Calculated properties

Compound	Symmetry	System	measured	Theory	Remark	Result
MgZn3Te4	I-42m	neutral zinc interstitial (Zn_i), 32 atoms per supercell	undoped MgZn3Te4 (alloy, F-43m): band gap = 2.4 eV (UV-vis-NIR transmittance)	HSE06@PBE	doubtful	calculated largest energy gap near the Fermi level 0.715 eV
zinc-blende AlN	-	(110)-oriented surface, 15.5 Å thin film	AlN (F-43m): smallest direct gap = 5.93 eV (film, spectroscopic ellipsometry)	LAK	-	calculated minimum vertical band gap 3.626 eV
PdTa2S5Se	Cm	-	-	PBE+D3(BJ)	-	E_f -0.92 eV per atom
ilmenite-type MgSnO3	R-3	(0001) surface, 14.1 Å film	-	PBEsol	-	VBM depth below vacuum 6.15 eV
galena (PbS)	-	(110)-oriented surface, 14.6 Å thin film	PbS (Fm-3m): work function = 4.8 eV	optB86b-vdW	-	WF 4.33 eV
LaAlO3	I4/mcm	neutral lanthanum-on-aluminum antisite defect (La_Al), 40-atom cell, μi = μi(pure element)	-	PET-OMat-S (machine-learned potential)	-	formation enthalpy 5.06 eV
zinc-blende CdTe	F-43m	(110)-oriented surface, 4.6 Å thin film	ionisation energy = 5.8 eV ((110) face)	revPBE	-	VBM depth below vacuum 5.27 eV
ferroelectric LiTaO3	R3c	-	band gap = 4.8 eV (powder, UV-vis diffuse reflectance)	HSE06	-	calculated bandgap 5.38 eV
orthorhombic tridymite (SiO2)	C222_1	neutral vacant oxygen site (Va_O) (site 2 of 3), 36 atoms per supercell	-	PBEsol	-	mean outward relaxation of the nearest neighbours around the defect -0.469 Å; maximum host-atom displacement Δr_max 0.957 Å
6R-CaSi2	-	(11-20)-oriented surface, 7.8 Å thin film	bulk CaSi2 (6-layer polytype, R-3m): band gap = 0 eV (metallic, no gap)	PBE+D3	-	calculated bandgap 0.00 eV
MgLu	P-6m2	(11-20) surface, 4.9 Å film	-	PBEsol	-	WF 3.32 eV
Ga2Al3AsSb4	R3m	-	-	MACE-MPA-0 (machine-learned potential)	-	C44 22.42 GPa
tetrataenite (NiFe)	-	-	-	r2SCAN	doubtful: it includes the strain energy of another functional's geometry	E_f -0.10 eV per atom
MgCu2-type ZrV2	-	neutral vacant vanadium site (Va_V), Zr-rich limit, 24-atom supercell	-	r2SCAN	-	formation enthalpy 2.11 eV
ZrLiSiAs	P4/nmm	(100)-oriented surface, 5.4 Å thin film	-	LDA	doubtful: it includes the strain energy of another functional's geometry	surface energy per unit area 1.98 J/m^2
HfSeS	Cm	freestanding sheet, N = 2 layers	-	HSE06@PBE	-	calculated bandgap 1.72 eV